{"formula": "TaNi3", "sg": "Pmmn", "case": "-2.4% uniaxial strain along [010]", "xc": "PET-OMat-S (machine-learned potential)", "strain energy [meV atom⁻¹]": 7.534, "uniaxial stress (+ tensile, − compressive) [GPa]": -8.412}
{"formula": "hexagonal tantalum diselenide", "sg": "No. 194", "lab value": "volume 21.58 Å³/atom (diffraction)", "xc": "PBE+D3(BJ)", "atomic volume [Å³ per atom]": 20.9}
{"formula": "trigonal lithium calcium silicate", "sg": "No. 152", "case": "+1.2% [0001] uniaxial strain", "xc": "DFT (PBEsol)", "strain energy [meV atom⁻¹]": 0.712, "uniaxial stress (+ tensile, − compressive) [GPa]": 2.065}
{"formula": "rutile NiF2", "sg": "P42/mnm", "lab value": "bulk modulus 120.71 GPa (rutile, 300 K, adiabatic, Hill average from single-crystal elastic constants, ultrasonic pulse)", "xc": "DFT (PBEsol)", "bulk modulus B [GPa]": 127}
{"formula": "CdZn3O4", "sg": "R3m", "case": "-0.75% biaxial strain in the (0001) plane", "xc": "DFT (PBEsol)", "strain energy [meV atom⁻¹]": 0.994, "average in-plane stress (tensile positive) [GPa]": -1.483}
{"formula": "tetragonal ordered Ta0.5Nb0.5C", "sg": "No. 123", "xc": "DFT (PBE)", "remark": "doubtful", "average Fermi velocity [10⁵ m/s]": 8.499}
{"formula": "monoclinic Ir2PtRuSi4", "sg": "No. 6", "xc": "DFT (PBE)", "mean bond length between the Ru site and its 10 nearest neighbours [Å]": 2.667}
{"formula": "monoclinic SnSi3CGe3", "sg": "No. 8", "xc": "HSE06@PBE", "remark": "doubtful: the step to a band edge, which was taken from another method's bands, may not hold here", "theoretical lowest direct bandgap [eV]": 0.532}
{"formula": "Cd2ZnTe3", "sg": "Imm2", "case": "+1.5% uniaxial strain along [001]", "xc": "DFT (r2SCAN)", "strain energy [meV atom⁻¹]": 0.699, "uniaxial stress (+ tensile, − compressive) [GPa]": 0.463}
{"formula": "trigonal HfZrSiO6", "sg": "No. 156", "xc": "vdW-DF-cx", "electron effective mass m* [mₑ]": 1.51}
{"formula": "rhombohedral NiCu3", "sg": "No. 166", "case": "under biaxial strain of +1% in the (0001) plane", "xc": "MEAM (force field)", "strain energy [meV atom⁻¹]": 2.121, "average in-plane stress (tensile positive) [GPa]": 2.847}
{"formula": "cubic CuFCl", "sg": "No. 216", "xc": "DFT (PBE)", "volumetric mass density [g cm⁻³]": 4.419, "avg. NN distance rNN [Å]": 2.433, "unit-cell parameter a [Å]": 5.619, "mean bond length between the Cu site and its 8 nearest neighbours [Å]": 2.433}
{"formula": "Al4InN5", "sg": "Immm", "xc": "DFT-LDA", "remark": "doubtful: it includes the strain energy of another functional's geometry", "ΔHf [eV atom⁻¹]": -1.19}
{"formula": "Ga4PSb2As", "sg": "Pm", "xc": "PBEsol+D3(BJ)", "remark": "doubtful: the gap is so narrow that the bands may be inverted", "electron effective mass m* [mₑ]": 0.03}
{"formula": "monoclinic Sc4GaAl3N8", "sg": "No. 6", "case": "+2% [100] uniaxial strain", "xc": "mBJ", "harmonic average of the effective mass of holes over crystal directions [mₑ]": 0.447}
{"formula": "cubic ordered PbSn0.75Ge0.25", "sg": "No. 215", "xc": "MACE-MPA-0 (machine-learned potential)", "atomic volume [Å³ per atom]": 37.4}
{"formula": "hexagonal niobium phosphide", "sg": "No. 187", "case": "under biaxial strain of +0.5% in the (0001) plane", "xc": "WC", "electronic density of states near the Fermi level (within about 0.2 eV) [states/eV per atom]": 0.270, "average Fermi velocity [10⁵ m/s]": 3.166}
{"formula": "PbHfNP", "case": "two-dimensional crystal, biaxial strain ε∥ = +3%", "xc": "DFT (PBE)", "electronic density of states near the Fermi level (within about 0.2 eV) [states/eV per atom]": 0.158, "strain energy [meV atom⁻¹]": 24.44, "avg. in-plane σ2D (tension > 0) [N/m]": 4.474}
{"formula": "tetragonal Ba3ZrSn2O9", "sg": "No. 123", "case": "under biaxial strain of -1.2% in the (001) plane", "xc": "DFT (PBE)", "minimum optical phonon frequency ω_min at the Γ point (imaginary modes negative) [cm⁻¹]": 74.51, "mean clamped-ion dielectric constant": 4.795, "zero-frequency electronic refractive index (directional average)": 2.190}
{"formula": "tetragonal K3SbBi2O9", "sg": "No. 123", "xc": "PET-OMat-S (machine-learned potential)", "G_VRH [GPa]": 72.18, "VRH-averaged elastic modulus E [GPa]": 168.0, "elastic modulus C11 [GPa]": 234.6, "elastic modulus C12 [GPa]": 20.16, "elastic modulus C13 [GPa]": 8.65, "elastic modulus C33 [GPa]": 208.1}
{"formula": "GeSiCSn", "sg": "R3m", "case": "+1.5% shear strain between [1-100] and [11-20]", "xc": "PET-OMAD-S (machine-learned potential)", "strain energy [meV atom⁻¹]": 0.759, "shear stress [GPa]": 0.927}
{"formula": "tetragonal Ce3Hg", "sg": "No. 139", "xc": "MACE-MPA-0 (machine-learned potential)", "ΔHf [eV atom⁻¹]": -0.09}
{"formula": "orthorhombic Ca4Fe6MoO16", "sg": "No. 42", "xc": "DFT (r2SCAN)", "highest spin moment of any atom [Bohr magnetons]": 3.970}
{"formula": "orthorhombic Pb2HfTiO6", "sg": "No. 38", "xc": "DFT (PBE)", "remark": "doubtful", "electron effective mass m* [mₑ]": 0.51}
{"formula": "monoclinic ordered GeS0.75Se1.25", "sg": "No. 5", "xc": "DFT-LDA", "electron effective mass m* [mₑ]": 0.51}
{"formula": "Sc2GaN3", "sg": "P-3m1", "xc": "SevenNet-0 (machine-learned potential)", "elastic modulus C44 [GPa]": 88.34}
{"formula": "trigonal ordered Sn0.25Si0.25Ge0.5", "sg": "No. 156", "case": "+2% biaxial strain parallel to (0001), zero out-of-plane strain", "xc": "DFT-LDA", "theoretical electronic band gap [eV]": 0.00}
{"formula": "hexagonal Ta4Al3C6", "sg": "No. 194", "xc": "DFT (PBEsol)", "ΔHf [eV atom⁻¹]": -0.39}
{"formula": "CoPd3GeSi3", "sg": "Pm", "xc": "DFT-LDA", "electronic density of states near the Fermi level (within about 0.2 eV) [states/eV per atom]": 0.285}
{"formula": "tetragonal PtNi3Si8", "sg": "No. 123", "xc": "PW91", "remark": "doubtful: it includes the strain energy of another functional's geometry", "ΔHf [eV atom⁻¹]": -0.33}
{"formula": "K2HF", "sg": "P4/mmm", "case": "+3% biaxial strain in the (110) plane, other dimensions held", "xc": "DFT (r2SCAN)", "harmonic average of the effective mass of holes over crystal directions [mₑ]": 1.405, "strain energy [meV atom⁻¹]": 6.130, "average in-plane stress (tensile positive) [GPa]": 1.487}
{"formula": "wurtzite indium phosphide", "sg": "No. 186", "lab value": "InP (F-43m): density 4.8 g/cm³ (given as specific gravity); InP (P63mc): a = 4.142, c = 6.801 Å (nanostructure, X-ray diffraction)", "xc": "DFT (PBEsol)", "unit-cell parameter a [Å]": 4.145, "c [Å]": 6.803, "volumetric mass density [g cm⁻³]": 4.782, "avg. NN distance rNN [Å]": 2.541, "minimum distance from P to its nearest neighbors [Å]": 2.541, "largest P–ligand distance in the first coordination shell [Å]": 2.548}